When C6H4Au2Cl6N2S2 (C2/c) is calculated with r²SCAN+rVV10 shifted to the HSE06 gap, the calculated onset above band gap is 0.12 eV, the onset of direct absorption at 10 per μm is 3.56 eV, the direct absorption at 589 nm is 0.00 per μm and the efficiency of an ideal solar cell 0.5 μm thick by direct absorption is 9.3 %.

We ran r²SCAN+rVV10 on ScRb3Cl6 (#225) and found that its volume is 33.0 Å³ per atom. Measurements on ScRb3Cl6 (Fm-3m) find a volume of 30.52 Å³/atom (293 K, diffraction).

We ran r2SCAN on SrGeV2O8 (C2/c) and found that its bulk over shear modulus is 1.84, its longitudinal sound speed is 5.64 km/s, its transverse sound speed is 3.16 km/s, its mean sound speed is 3.52 km/s, its Debye temperature is 438 K and its minimum lattice thermal conductivity is 1.2 W/(m K).

We ran r2SCAN on Pt3Pd4Mo (#59) and found that its absorption of a small sphere in water (400 to 700 nm) is 8.3 μm²/μm³ and its absorption of a small sphere in water (700 to 1350 nm) is 2.0 μm²/μm³.

When FeLaGe3 (#65) is calculated with r2SCAN, the electrons per atom (filled shells, Ge 4s) is 1.4, the band centre from the Fermi level (filled shells, Ge 4s) is -8.64 eV, the electrons per atom (filled shells, Ge 4p) is 2.8 and the band centre from the Fermi level (filled shells, Ge 4p) is -2.98 eV.

When V4Ge2N (#55) is calculated with r2SCAN, the electrons per atom (filled shells, N 2p) is 4.1 and the band centre from the Fermi level (filled shells, N 2p) is -6.26 eV.

When TiScC2 (#194) is calculated with r2SCAN, the mean Bader basin volume (Sc) is 9.9 Å³, the mean Bader basin volume (Ti) is 8.7 Å³ and the mean Bader basin volume (C) is 13.4 Å³.

When Ca2ZrNbN4 (P2/m) is calculated with r2SCAN, the interband ε2 (3 eV) is 9.0 and the interband ε2 (5 eV) is 3.5.

When Pt3Se4 (#227) is calculated with r2SCAN, the absorption of a small sphere in water (400 to 700 nm) is 19 μm²/μm³ and the absorption of a small sphere in water (700 to 1350 nm) is 3.6 μm²/μm³.

We ran r2SCAN on In2PdSc (#63) (remark: metallic, and in good metals electrons carry most of the heat) and found that its bulk over shear modulus is 2.69, its longitudinal sound speed is 4.35 km/s, its transverse sound speed is 2.17 km/s, its mean sound speed is 2.43 km/s, its Debye temperature is 264 K and its minimum lattice thermal conductivity is 0.64 W/(m K).

When Zn2Cu5Rh (#55) is calculated with r2SCAN, the field gradient Vzz (Rh) is -5.22 ×10²¹ V/m², the field gradient's asymmetry (Rh) is 0.44, the field gradient Vzz (Zn) is 2.28 ×10²¹ V/m², the field gradient's asymmetry (Zn) is 0.07, the quadrupole coupling size (Zn) is 6.72 MHz and the highest NQR line (Zn) is 2.01 MHz.

We ran r²SCAN+rVV10 on K2TeBr4 (#139) and found that its distance to the next valence band is 0.86 eV.